Simulation summary

Q: What does PET-OMAD-S (machine-learned potential) give for AuCd in R-3m?
A: The atomic volume is 18.3 Å³/atom.
Experimentally, AuCd (Pm-3m) has a volume of 18.30 Å³/atom (diffraction).